Calculated properties

As measured, unstrained AgInO2 (R-3m) has a volume of 14.63 Å³/atom (diffraction). According to GAM, delafossite AgInO$_{2}$ in R-3m, No. 166 (-2% (11-20) biaxial strain) has a V/N of 16 A^3/atom.
According to CHGNet 0.3.0 (machine-learned potential), SrCaNi$_{4}$F$_{12}$ in C2/m, No. 12 has a V/N of 14 A^3/atom.
Experimentally, HgO (Imm2) has a volume of 16.13 Å³/atom (diffraction). According to MS-PBEl, rock-salt HgO (I4/mmm symmetry prior to optimization) has a V/N of 15 A^3/atom.
As measured, unstrained TiPt (Pm-3m) has a volume of 16.26 Å³/atom (diffraction). At the DFT-r2SCAN level, B19 TiPt (+2% (100) biaxial strain) shows a V/N of 16 A^3/atom.
Experimentally, ZrS2O8 (Pnma) has a volume of 11.60 Å³/atom (diffraction). At the r2SCAN+rVV10 level, ZrS$_{2}$O$_{8}$ in C2/m, No. 12 shows a V/N of 12 A^3/atom.
At the DFT-r2SCAN level, Ni2Cu4Al9 in P-3m1 shows a V/N of 14 A^3/atom.
At the PET-OMat-S (machine-learned potential) level, Ca2MgRhO6 in R-3 (-1.2% biaxial strain in the (0001) plane) (remark: not the ground state) shows a V/N of 12 A^3/atom.
According to EAM (force field), Fe3Ni5 in R-3m (at 5 GPa) has a V/N of 10 A^3/atom.
At the SevenNet-0 (machine-learned potential) level, BaIr$_{2}$Ga$_{5}$ in Immm, No. 71 shows a V/N of 21 A^3/atom.
At the DFT-r2SCAN level, Mg$_{2}$PbZnTe$_{4}$ in Pm, No. 6 shows a V/N of 34 A^3/atom.
Experimentally, C20H14N2S6 (P21/c) at ambient pressure has a volume of 12.11 Å³/atom (271 K, diffraction). At the PET-MAD-S 1.6+D3(BJ) (machine-learned potential) level, C$_{20}$H$_{14}$N$_{2}$S$_{6}$ in P2$_{1}$/c, No. 14 (at 1.5 gigapascals) shows a V/N of 11 A^3/atom.
According to rSCAN, Mg2Ge3 in C2/m has a V/N of 19 A^3/atom.
At the DFT-r2SCAN level, NbRu$_{5}$Al$_{4}$ in P4/mmm, No. 123 (at 1.5 gigapascals) shows a V/N of 14 A^3/atom.
At the DFT-PBEsol level, Tl$_{2}$AgSb in Amm2, No. 38 (at 2 gigapascals) shows a V/N of 26 A^3/atom.
Experiment gives unstrained ZrO (Fm-3m) a volume of 12.33 Å³/atom (diffraction). At the PET-MAD-S 1.6 (machine-learned potential) level, hexagonal ZrO in P-62m, No. 189 (+1.5% (0001) biaxial strain) shows a V/N of 13 A^3/atom.
According to r2SCAN+rVV10, MgZrIrIn in F-43m, No. 216 has a V/N of 18 A^3/atom.
At the PET-OMat-S (machine-learned potential) level, Sn2Te3 in P1 (-0.5% biaxial strain in the (001) plane) shows a V/N of 34 A^3/atom.
According to DFT-PBEsol, SnPt$_{2}$SeS$_{2}$ in C2/m, No. 12 has a V/N of 20 A^3/atom.
According to DFT-r2SCAN, Ba3Bi2S7 in I4/mmm has a V/N of 29 A^3/atom.
At the DFT-r2SCAN level, Zn$_{4}$N$_{2}$Se in Cmcm, No. 63 shows a V/N of 13 A^3/atom.
According to PET-OMAD-S (machine-learned potential), V$_{3}$Al in P4/mmm, No. 123 has a V/N of 13 A^3/atom.
According to DFT-PBEsol, Al$_{2}$CuAgO$_{4}$ in P-6m2, No. 187 has a V/N of 10 A^3/atom.
According to SevenNet-0 (machine-learned potential), Hf$_{2}$ZrTiSi$_{4}$ in Pm, No. 6 (under uniaxial strain of -1.5% in the [100] direction) has a V/N of 17 A^3/atom.
At the SCAN+rVV10 level, MgHg$_{2}$ZnSe$_{4}$ in R3m, No. 160 shows a V/N of 26 A^3/atom.